Calculations on scheelite-type CaWO₄ with GGA-PBEsol yield a c33 of 128.8 GPa, a c44 of 28.04 GPa, a Poisson's ratio (Voigt–Reuss–Hill average) of 0.343, a speed of sound (longitudinal, polycrystalline) of 4.389 km/s, a transverse acoustic velocity vT in polycrystalline form of 2.144 km/s and an elastic-constant Debye temperature TD of 306.2 K. As measured, it has a C33 of 128 GPa (single crystal, 293 K), a C44 of 33.609 GPa (single crystal), a Poisson's ratio of 0.29, a longitudinal speed of sound of 4.616 km/s (tetragonal, 293 K, Hill average of single-crystal elastic constants), a transverse speed of sound of 2.465 km/s (tetragonal, 295 K, Hill average of single-crystal elastic constants) and a Debye temperature of 349.1 K (tetragonal, 293 K, from elastic constants, Hill average of single-crystal elastic constants).
Calculations on Ta2NbN3 (space group P-6m2) with GGA-PBEsol yield a c33 of 842.9 GPa, a c44 of 248.6 GPa, a Poisson's ratio (Voigt–Reuss–Hill average) of 0.216, a speed of sound (longitudinal, polycrystalline) of 7.287 km/s, a transverse acoustic velocity vT in polycrystalline form of 4.383 km/s and an elastic-constant Debye temperature TD of 656.2 K.
Calculations on Hf₂MoTiN₄ (space group I4/mmm, no. 139) with GGA-PBEsol yield a c33 of 669.9 GPa, a c44 of 107.7 GPa, a Poisson's ratio (Voigt–Reuss–Hill average) of 0.281, a speed of sound (longitudinal, polycrystalline) of 6.796 km/s, a transverse acoustic velocity vT in polycrystalline form of 3.751 km/s and an elastic-constant Debye temperature TD of 567.3 K.
With GGA-PBEsol, we obtain for Ba₂NH (space group R-3m, no. 166) a c33 of 55.56 GPa, a c44 of 19.71 GPa, a Poisson's ratio (Voigt–Reuss–Hill average) of 0.257, a speed of sound (longitudinal, polycrystalline) of 3.551 km/s, a transverse acoustic velocity vT in polycrystalline form of 2.030 km/s and an elastic-constant Debye temperature TD of 235.4 K.
With GGA-PBEsol, we obtain for Mo₂Al₃ (space group I4/mmm, no. 139) a c33 of 262.5 GPa, a c44 of 101.1 GPa and a Poisson's ratio (Voigt–Reuss–Hill average) of 0.313.
Calculations on θ-Al₂Cu with GGA-PBEsol yield a c33 of 194.7 GPa, a c44 of 28.70 GPa, a Poisson's ratio (Voigt–Reuss–Hill average) of 0.324, a speed of sound (longitudinal, polycrystalline) of 6.090 km/s, a transverse acoustic velocity vT in polycrystalline form of 3.109 km/s and an elastic-constant Debye temperature TD of 425.5 K. When Al2Cu (I4/mcm) is measured, the Poisson's ratio is 0.34 and the Debye temperature is 402 K (single crystal, from elastic constants, pulse-echo-overlap elastic constants at 4.2 K).
With GGA-PBEsol, we obtain for argutite (GeO₂) (Pnnm before geometry optimization) a c33 of 534.4 GPa, a c44 of 140.9 GPa, a ΔE relative to the rutile structure of 0.000 meV atom⁻¹, a Poisson's ratio (Voigt–Reuss–Hill average) of 0.260, a speed of sound (longitudinal, polycrystalline) of 8.112 km/s and a transverse acoustic velocity vT in polycrystalline form of 4.623 km/s. As measured, it has a C33 of 599.4 GPa (single crystal, ultrasonics), a C44 of 161.5 GPa (single crystal, ultrasonics), a Poisson's ratio of 0.26 (tetragonal, isotropic average), a longitudinal speed of sound of 8.56 km/s (rutile, 298 K) and a transverse speed of sound of 4.902 km/s (rutile, 293 K, Hill average of single-crystal elastic constants, ultrasonic pulse).
With GGA-PBEsol, we obtain for La₂S₃ (space group P-3m1, no. 164) a c33 of 56.66 GPa, a c44 of 41.08 GPa, a Poisson's ratio (Voigt–Reuss–Hill average) of 0.342, a speed of sound (longitudinal, polycrystalline) of 4.319 km/s, a transverse acoustic velocity vT in polycrystalline form of 2.115 km/s and an elastic-constant Debye temperature TD of 240.0 K. Measurements on La2S3 (γ, Th3P4-defect structure, I-43d) find a Debye temperature of 285 K.
Calculations on TaV₂CN₂ (space group P3m1, no. 156) with GGA-PBEsol yield a c33 of 858.1 GPa, a c44 of 198.0 GPa, a directionally averaged bare plasma frequency of 3.530 eV, an intraband plasma frequency ωp (E ∥ ab) of 4.228 eV, an unscreened plasma frequency along c of 1.279 eV and a ρ × λ (directional average) of 13.24 10⁻¹⁶ Ω m².
Calculations on 1T-SnS₂ (P = 6 GPa) with PBE+D3(BJ) yield a c33 of 85.51 GPa, a c44 of 27.78 GPa and a Poisson's ratio (Voigt–Reuss–Hill average) of 0.297. Experiment gives SnS2 (2H (also labelled 1T), trigonal berndtite, P-3m1) at ambient pressure a C33 of 39 GPa (single crystal, 295 K, rho*v_L^2 from time-domain Brillouin scattering velocity).
Calculations on LuBi₂O₄Cl (space group P4/mmm, no. 123) with GGA-PBEsol yield a c33 of 94.68 GPa, a c44 of 25.00 GPa, a Poisson's ratio (Voigt–Reuss–Hill average) of 0.278, a speed of sound (longitudinal, polycrystalline) of 3.908 km/s, a transverse acoustic velocity vT in polycrystalline form of 2.168 km/s and an elastic-constant Debye temperature TD of 284.9 K.
With GGA-PBEsol, we obtain for GaAlSb₂ (space group R3m, no. 160) a c33 of 103.7 GPa, a c44 of 26.38 GPa, a Poisson's ratio (Voigt–Reuss–Hill average) of 0.262, a Vickers hardness (empirical model) of 4.513 GPa, a speed of sound (longitudinal, polycrystalline) of 4.358 km/s and a transverse acoustic velocity vT in polycrystalline form of 2.477 km/s. Experimentally, Al0.5Ga0.5Sb (alloy, F-43m) has a Knoop hardness of 3.29 GPa (polycrystal).
With GGA-PBEsol, we obtain for RbYS2 (space group R-3m) a c33 of 83.49 GPa, a c44 of 28.24 GPa, a Poisson's ratio (Voigt–Reuss–Hill average) of 0.244, a speed of sound (longitudinal, polycrystalline) of 4.762 km/s, a transverse acoustic velocity vT in polycrystalline form of 2.772 km/s and an elastic-constant Debye temperature TD of 307.4 K.
Calculations on Hf₂NbC₂N (space group I4mm, no. 107) with GGA-PBEsol yield a c33 of 590.3 GPa, a c44 of 165.6 GPa, a Poisson's ratio (Voigt–Reuss–Hill average) of 0.217, a speed of sound (longitudinal, polycrystalline) of 6.856 km/s, a transverse acoustic velocity vT in polycrystalline form of 4.120 km/s and an elastic-constant Debye temperature TD of 600.7 K.
With GGA-PBEsol, we obtain for Nb₄Ru₂CN (space group P-3m1, no. 164) a c33 of 463.5 GPa, a c44 of 64.43 GPa, a Poisson's ratio (Voigt–Reuss–Hill average) of 0.346, a speed of sound (longitudinal, polycrystalline) of 6.421 km/s, a transverse acoustic velocity vT in polycrystalline form of 3.112 km/s and an elastic-constant Debye temperature TD of 437.7 K.
With r²SCAN, we obtain for Hf₂TiC₂N (space group P3m1, no. 156) a c33 of 517.5 GPa, a c44 of 194.5 GPa, a directionally averaged bare plasma frequency of 4.987 eV, an intraband plasma frequency ωp (E ∥ ab) of 5.388 eV, an unscreened plasma frequency along c of 4.067 eV and a ρ × λ (directional average) of 14.88 10⁻¹⁶ Ω m².
With GGA-PBEsol, we obtain for NaInO₂ (space group R-3m, no. 166) (under uniaxial strain of -0.75% in the [0001] direction) a c33 of 148.2 GPa, a c44 of 46.61 GPa, a strain-induced change in total energy of 0.373 meV atom⁻¹, an axial stress under uniaxial loading (tensile positive) of -1.002 GPa, a Poisson's ratio (Voigt–Reuss–Hill average) of 0.254 and a speed of sound (longitudinal, polycrystalline) of 5.647 km/s.
With r²SCAN, we obtain for TaNbC (space group P-3m1, no. 164) (superlattice period 2 + 2) a c33 of 487.9 GPa, a c44 of 113.1 GPa, a directionally averaged bare plasma frequency of 3.465 eV, an intraband plasma frequency ωp (E ∥ ab) of 3.411 eV, an unscreened plasma frequency along c of 3.571 eV and a ρ × λ (directional average) of 23.56 10⁻¹⁶ Ω m².
With r²SCAN, we obtain for Nb₄Al₂CN (space group P-3m1, no. 164) a c33 of 335.0 GPa, a c44 of 148.4 GPa, a Poisson's ratio (Voigt–Reuss–Hill average) of 0.252, a speed of sound (longitudinal, polycrystalline) of 7.326 km/s, a transverse acoustic velocity vT in polycrystalline form of 4.217 km/s and an elastic-constant Debye temperature TD of 575.2 K.
With GGA-PBEsol, we obtain for CdS (space group P6₃mc, no. 186) a c33 of 96.82 GPa, a c44 of 15.06 GPa, a Poisson's ratio (Voigt–Reuss–Hill average) of 0.370, a speed of sound (longitudinal, polycrystalline) of 4.202 km/s, a transverse acoustic velocity vT in polycrystalline form of 1.909 km/s and an elastic-constant Debye temperature TD of 219.6 K. When CdS (hexagonal, P63mc) is measured, the Poisson's ratio is 0.38 (293 K, polycrystal average from single-crystal data) and the Debye temperature is 215 K. When CdS (hexagonal, class 6mm, P63mc) is measured, the transverse speed of sound is 1800 m/s, or 1.8 km/s (piezoelectrically stiffened shear mode v4D). When CdS (hexagonal, point group 6mm, P63mc) is measured, the longitudinal speed of sound is 4500 m/s, or 4.5 km/s (single crystal, extensional mode).
With GGA-PBEsol, we obtain for ScInAlN₃ (space group P3m1, no. 156) (under uniaxial strain of +2% in the [0001] direction) a c33 of 431.5 GPa, a c44 of 97.96 GPa, a strain-induced change in total energy of 5.178 meV atom⁻¹, an axial stress under uniaxial loading (tensile positive) of 8.030 GPa, a Poisson's ratio (Voigt–Reuss–Hill average) of 0.250 and a speed of sound (longitudinal, polycrystalline) of 7.860 km/s.
With GGA-PBEsol, we obtain for KLiS (space group P4/nmm, no. 129) a c33 of 45.95 GPa, a c44 of 16.24 GPa, a Poisson's ratio (Voigt–Reuss–Hill average) of 0.240, a speed of sound (longitudinal, polycrystalline) of 5.221 km/s, a transverse acoustic velocity vT in polycrystalline form of 3.052 km/s and an elastic-constant Debye temperature TD of 365.1 K.
Calculations on rhombohedral Ni₃Se₂ with GGA-PBEsol yield a c33 of 204.2 GPa, a c44 of 52.17 GPa, a Poisson's ratio (Voigt–Reuss–Hill average) of 0.312, a speed of sound (longitudinal, polycrystalline) of 5.066 km/s, a transverse acoustic velocity vT in polycrystalline form of 2.646 km/s and an elastic-constant Debye temperature TD of 361.1 K.
Calculations on TiW3Al2C2 (space group P3m1) with r²SCAN yield a c33 of 349.5 GPa, a c44 of 153.8 GPa, a Poisson's ratio (Voigt–Reuss–Hill average) of 0.249, a speed of sound (longitudinal, polycrystalline) of 5.889 km/s, a transverse acoustic velocity vT in polycrystalline form of 3.402 km/s and an elastic-constant Debye temperature TD of 475.4 K.
Calculations on wurtzite BP with LDA yield a c33 of 478.8 GPa, a c44 of 137.3 GPa, a Poisson's ratio (Voigt–Reuss–Hill average) of 0.136, a Vickers hardness (empirical model) of 25.42 GPa, a speed of sound (longitudinal, polycrystalline) of 11.45 km/s and a transverse acoustic velocity vT in polycrystalline form of 7.431 km/s. When BP (F-43m) is measured, the Poisson's ratio is 0.19. When BP (sphalerite, F-43m) is measured, the Knoop hardness is 3200 kgf/mm².
Calculations on ScAlN₂ (space group P-4m2, no. 115) with GGA-PBEsol yield a c33 of 227.1 GPa, a c44 of 70.94 GPa, a Poisson's ratio (Voigt–Reuss–Hill average) of 0.345, a speed of sound (longitudinal, polycrystalline) of 8.553 km/s, a transverse acoustic velocity vT in polycrystalline form of 4.163 km/s and an elastic-constant Debye temperature TD of 603.8 K.
Calculations on Cu₃TaS₄ (space group I-42m, no. 121) with GGA-PBEsol yield a c33 of 113.8 GPa, a c44 of 21.71 GPa, a Poisson's ratio (Voigt–Reuss–Hill average) of 0.402, a speed of sound (longitudinal, polycrystalline) of 4.556 km/s, a transverse acoustic velocity vT in polycrystalline form of 1.849 km/s and an elastic-constant Debye temperature TD of 237.1 K.
With GGA-PBEsol, we obtain for wurtzite SiGe (space group P63mc) (-1.6% biaxial strain in the (0001) plane) a c33 of 202.0 GPa, a c44 of 44.99 GPa, a strain-induced change in total energy of 7.396 meV atom⁻¹, a mean in-plane normal stress in the tension-positive convention of -3.492 GPa, a Poisson's ratio (Voigt–Reuss–Hill average) of 0.236 and a speed of sound (longitudinal, polycrystalline) of 6.458 km/s.
Calculations on BNO4 (space group I-4) with GGA-PBEsol yield a c33 of 237.5 GPa, a c44 of 133.1 GPa, a Poisson's ratio (Voigt–Reuss–Hill average) of 0.183, a speed of sound (longitudinal, polycrystalline) of 9.072 km/s, a transverse acoustic velocity vT in polycrystalline form of 5.652 km/s and an elastic-constant Debye temperature TD of 924.9 K.
With GGA-PBEsol, we obtain for CuAu-ordered GaAlN₂ (ε_biax = +1% in the (001) plane) a c33 of 254.6 GPa, a c44 of 161.8 GPa, a strain-induced change in total energy of 1.547 meV atom⁻¹, a Poisson's ratio (Voigt–Reuss–Hill average) of 0.255, a speed of sound (longitudinal, polycrystalline) of 8.457 km/s and a transverse acoustic velocity vT in polycrystalline form of 4.853 km/s.
Calculations on TaWCo₆ (space group P-6m2, no. 187) with GGA-PBEsol yield a c33 of 558.3 GPa, a c44 of 131.8 GPa, a Poisson's ratio (Voigt–Reuss–Hill average) of 0.284, a speed of sound (longitudinal, polycrystalline) of 6.124 km/s, a transverse acoustic velocity vT in polycrystalline form of 3.363 km/s and an elastic-constant Debye temperature TD of 496.9 K.
Calculations on ThCr2Si2-type LaCo2Si2 (space group I4/mmm) with GGA-PBEsol yield a c33 of 155.4 GPa, a c44 of 108.9 GPa, a Poisson's ratio (Voigt–Reuss–Hill average) of 0.249, a speed of sound (longitudinal, polycrystalline) of 5.965 km/s, a transverse acoustic velocity vT in polycrystalline form of 3.446 km/s and an elastic-constant Debye temperature TD of 456.2 K.